Computed values

formula, space group, system, expt., functional, remark, result
La3Ag3Al2, Pmm2, -, -, DFT (r2SCAN), the magnetic order is undecided, net spin moment 0.0 μ_B/atom
MgZr2CN2, R3m, -, -, DFT (r2SCAN), -, modulus of rigidity 89 GPa; elastic modulus (E) 231 GPa
La3MnBi5, P63/mcm, -, -, DFT (r2SCAN), -, theoretical electronic band gap 0.0 eV
ZnNbN, Pm, -, -, DFT (r2SCAN), -, net spin moment 0.0 μ_B/atom
CuFeO2, P41212, -, "CuFeO2 (delafosite, R-3m): ordered moment 4.4 μB (for Fe); CuFeO2 (delafossite, rhombohedral, R-3m): saturation moment per atom 1.25 μB (powder, in a saturating field, 8 K, pulsed-field magnetization)", hybrid DFT (HSE06), -, maximum local magnetic moment 3.75 Bohr magnetons; Js 0.00 T; FM stabilisation energy against the most favourable competing order -245 meV per magnetic atom
Ca2La3Ge5, Cmcm, -, -, DFT (r2SCAN), -, formation energy from the elements -0.9 eV/atom
spinel LiNi2O4, -, -, -, DFT (r2SCAN), the magnetic order is undecided, maximum local magnetic moment 0.49 Bohr magnetons; Js 0.00 T; Fermi-level spin polarization magnitude 0.00 %
Tm5ZrMnCo9Si2, R3m, without spin polarization, -, DFT (r2SCAN), -, formation energy from the elements -0.3 eV/atom
Na3Mn3Si2O10, Pm, -, -, r²SCAN+U, -, maximum local magnetic moment 3.20 Bohr magnetons; Js 0.20 T; FM stabilisation energy against the most favourable competing order -144 meV per magnetic atom
LaNdMn2As2Te2, Pmm2, -, -, r²SCAN+rVV10, -, crystal density 6.15 g/cc; energy relative to the most stable decomposition products 11 meV per atom
ZrRh2Pt5Al4, I4/mmm, -, -, DFT (r2SCAN), -, bulk modulus B 220 GPa
LaCmAu2, Pmmn, -, -, DFT (r2SCAN), -, crystal density 12.24 g/cc; energy relative to the most stable decomposition products 9 meV per atom; cohesive energy Ec 4.49 eV/atom; Fermi-level density of states 0.65 per eV per atom
In2VO5, Pna21, -, -, r²SCAN+U, "not an altermagnet, but too close in energy to one to be ranked", maximum spin polarization of the current over all directions 0.00 %; maximum altermagnetic splitting ΔE_max 0.00 eV; average altermagnetic spin splitting 0.000 eV
Ti5O8, Cmcm, "double counting: following, bands: r2scan, kelvin: 600", -, "r²SCAN+DMFT at 600 K, paramagnetic", -, DMFT band gap in the paramagnetic phase 0.0 eV; largest long-lived local moment of the paramagnet along a single axis from dynamical mean-field theory 0.98 Bohr magnetons; highest DMFT-calculated instantaneous local moment along the quantization axis 1.42 Bohr magnetons
Cu3NiO4, Pmma, -, -, r²SCAN+U, -, crystal density 6.53 g/cc; energy relative to the most stable decomposition products 64 meV per atom
WBO4, Amm2, -, -, r²SCAN+U, -, theoretical electronic band gap 1.6 eV